Simulation summary

| compound | symmetry | case | lab value | method | remark | result |
|---|---|---|---|---|---|---|
| CuRhSnSe4 | Imma | cadmium substitutional on rhodium, sublattice concentration 1/4 | - | r²SCAN | - | a 7.664 Å; unit cell dimension b 7.625 Å; unit-cell parameter c 10.69 Å; mean dopant–neighbour distance over the 6 closest atoms 2.755 Å; volume change per atom 2.456 % |
| (100) Co2Ni3Al2 surface | C2/m | d_slab = 7.5 Å | - | HSE06 | doubtful | electron work function 4.07 eV |
| TaTe4 | Cccm | Co substituting for Ta, 1 in 8 | - | PBEsol+DMFT | - | maximum long-time d-shell magnetic moment in the paramagnetic phase 2.412 μ_B; largest unscreened (instantaneous) d-shell local moment 2.587 μ_B |
| (110) MnFe3CoNi surface | P4mm | d_slab = 3.5 Å | - | MEAM (force field) | - | surface energy per unit area 1.98 J/m2 |
| HfZrTaSe6 | P3m1 | Cl substituting for Se (site 2 of 6), 1 in 24 | - | r²SCAN | - | density of states within about 0.4 eV of the Fermi energy 0.336 states/eV per atom |
| (110) MgRuGa surface | I4mm | d_slab = 13.5 Å | - | HSE06 | - | density of states within about 0.2 eV of the Fermi energy 0.333 states/eV per atom |
| (10-10) Y4PdZn2Al surface | R-3m | d_slab = 5.7 Å | - | PBEsol | - | electron work function 3.27 eV |
| MnCoPt2Pd2Ni10 | I4/mmm | - | - | r²SCAN | - | crystal density 11.24 g/cm3; mean nearest-neighbor separation 2.489 Å; a 5.262 Å; unit-cell parameter c 13.91 Å; mean nearest-neighbour (NN) distance of cobalt for a coordination number of 12 2.500 Å; mean nearest-neighbour (NN) distance of manganese for a coordination number of 12 2.546 Å |
| MoPt5 | P-62m | - | - | r²SCAN | - | formation energy -0.18 eV atom⁻¹ |
| L12 TiAl3 | - | cobalt substitutional on titanium, sublattice concentration 1/8 | - | MACE-MPA-0 (machine-learned potential) | - | substitution energy E_sub 1.24 eV |
| SrCo2N2 | I4/mcm | neutral strontium monovacancy, 30-atom cell, chemical potentials of the pure elements | - | r2SCAN+rVV10 | - | formation enthalpy 4.09 eV |
| (010) CdZn3Se2Te2 surface | Cm | d_slab = 4.2 Å | - | r2SCAN+D3(BJ) | - | valence band maximum below the vacuum level 6.02 eV |
| VIrCo | P63/mmc | - | - | HSE06 | - | density of states within about 0.4 eV of the Fermi energy 0.473 states/eV per atom |
| (0001) Cu2Ni3Ge2 surface | R-3m | d_slab = 12.3 Å | - | r²SCAN | - | density of states within about 0.2 eV of the Fermi energy 0.404 states/eV per atom |
| Mn4Co6SiGe | Amm2 | - | - | PBEsol | - | formation energy -0.21 eV atom⁻¹ |
| Hf2RhAu3 | P4mm | - | - | r²SCAN | - | density of states within about 0.4 eV of the Fermi energy 0.412 states/eV per atom |
| Au6CuIn3 | R-3 | gallium substitutional on gold (next to 5 Au, 1 Cu and 5 In), sublattice concentration 1/24 | - | MACE-MPA-0 (machine-learned potential) | - | substitution energy E_sub -0.01 eV |
| TeOSe | P21/m | - | - | rVV10 | - | theoretical max. energy gap near EF 0.993 eV; theoretical gap between the highest occupied and lowest unoccupied levels 0.993 eV |
| ScPbIO6 | P312 | - | - | HSEsol | - | theoretical band gap 3.24 eV |
| TaNb2VN4 | Pmm2 | lead substitutional on tantalum, sublattice concentration 1/4 | - | r²SCAN | - | theoretical gap between the highest occupied and lowest unoccupied levels 0.000 eV |
| KNbO3 | Amm2 | Cs substituting for K, 25% Cs | - | HSE06 | - | theoretical max. energy gap near EF 3.920 eV; theoretical gap between the highest occupied and lowest unoccupied levels 3.920 eV |
| TlGaF6 | R-3 | mercury substitutional on thallium, sublattice concentration 1/4 | - | PET-OMat-S (machine-learned potential) | - | substitution energy E_sub 3.13 eV |
| Sc2Pt3CuSi4 | P-4m2 | - | - | r²SCAN | - | a 3.889 Å; unit-cell parameter c 10.49 Å |
| Mg2Ga2Al3 | C2/m | - | - | r²SCAN | - | formation energy -0.06 eV atom⁻¹ |
| Ba2CaCu2ZnO6 | P4/mmm | (101) surface, 7.3 Å film | - | PBEsol | - | surface energy per unit area 0.68 J/m2 |
| (110) NbW2Mo surface | Fm-3m | d_slab = 4.5 Å | - | HSEsol+SOC | - | density of states within about 0.2 eV of the Fermi energy 0.666 states/eV per atom |
| PdZn7 | Fm-3m | lithium substitutional on palladium, sublattice concentration 1/4 | - | HSE06 | - | density of states within about 0.4 eV of the Fermi energy 0.255 states/eV per atom |
| LiZn7Ag6 | Amm2 | - | - | r²SCAN | - | density of states within about 0.4 eV of the Fermi energy 0.239 states/eV per atom; energy relative to the composition-weighted average of Li4Ag3 and Zn4Ag3 in their I4/mmm forms -31.68 meV/atom |
| Sc2Ag6As4O15N | Cm | - | - | r²SCAN | - | maximum spin magnetic moment on a single atom 0.632 μ_B |
| (010) MnFe5Co2 surface | Cmm2 | d_slab = 3.9 Å | - | r²SCAN | - | density of states within about 0.2 eV of the Fermi energy 0.859 states/eV per atom; spin polarisation in the vicinity of the Fermi level -70.55 %; maximum spin magnetic moment on a single atom 3.948 μ_B |
| As2Te3 | P-1 | Bi substituting for As (3-fold site), 1 in 20 | undoped As2Te3 (alpha, monoclinic, C2/m): band gap = 0.46 eV | r2SCAN+D3(BJ) | - | theoretical max. energy gap near EF 0.575 eV; theoretical gap between the highest occupied and lowest unoccupied levels 0.575 eV |
| In4Ga3As3Sb4 | P1 | cadmium substitutional on indium (site 1 of 4), sublattice concentration 1/8 | - | r²SCAN | - | a 4.313 Å; unit cell dimension b 9.850 Å; unit-cell parameter c 10.72 Å; mean dopant–neighbour distance over the 4 closest atoms 2.719 Å; volume change per atom -0.459 % |